When L12 CoNi3 (space group Pm-3m) is calculated with PBEsol+DMFT, the theoretical band gap is 0.00 eV.
When Cu2MoTi3 (space group P4/mmm, tetragonal) is calculated with r2SCAN+SOC, the volume is 14.8 Å³ per atom.
We ran rev-vdW-DF2 on Bi substituting for Te in 1T-TiTe2 (space group P-3m1) (1 in 18) and found that its density of states within about 0.4 eV of the Fermi level is 0.553 states/eV per atom.
We ran MACE-MPA-0 (machine-learned potential) on ZnPtBa (space group P-6m2, hexagonal) and found that its volume is 26.8 Å³ per atom.
When the (001) surface of CdTe (space group P42/mnm) (11.5 Å film) is calculated with HSE, the theoretical band gap is 2.12 eV. When bulk CdTe (sphalerite, F-43m) is measured, the band gap is 1.5 eV (at Γ).
We ran DFT-LDA on Co2CaAs2 (space group I4/mmm, tetragonal) and found that its density of states within about 0.4 eV of the Fermi level is 0.744 states/eV per atom, its spin polarisation near the Fermi level is -4.97 % and its largest spin moment on one atom is 0.587 μB. When it is measured, the ordered moment is 0.37 μB (for Co, 10 K, saturation magnetisation).
We ran GGA-PBEsol on the Pb_Hf defect in GaHf2N (space group R-3m, rhombohedral) (1/14 substitution) and found that its substitution energy is 3.33 eV.
When ordered Cd0.5Hg0.25Zn0.25S (space group I-42m, tetragonal) is calculated with MACE-MPA-0 (machine-learned potential), the shear modulus (Hill average) is 17.96 GPa, the Young's modulus (Hill average) is 48.47 GPa, the elastic constant C11 is 66.20 GPa, the elastic constant C12 is 47.67 GPa, the elastic constant C13 is 47.57 GPa and the elastic constant C33 is 64.65 GPa.
We ran r²SCAN on a neutral H vacancy in LiH2SeI (space group Pmma) (40-atom cell) and found that its theoretical widest gap near the Fermi level is 2.517 eV and its theoretical gap between filled and empty levels is 0.850 eV.
We ran HSE12s on a freestanding sheet of ordered WSe0.5Te1.5 (space group Pmc2_1, orthorhombic) (3 monolayers) and found that its theoretical band gap is 0.93 eV.
We ran rMS-RPBEl on the V_Te^{×} defect (site 3 of 5) in La4SbTe7 (space group P-4m2, tetragonal) (supercell of 24 atoms) and found that its density of states within about 0.4 eV of the Fermi level is 0.166 states/eV per atom.
When a (001)-oriented BiScO4 surface (space group P2/c, monoclinic) (slab thickness = 5.3 Å) is calculated with HISS, the theoretical smallest direct gap is 3.176 eV.